3R-MoSe2 (R3m), two-dimensional crystal, 2-layer slab; rev-vdW-DF2; calculated band gap: 1.10 eV; vs measured: MoSe2 (3-layer polytype, R3m): optical gap = 1.4 eV (nanostructure, 2 layers, 4 K, photoluminescence)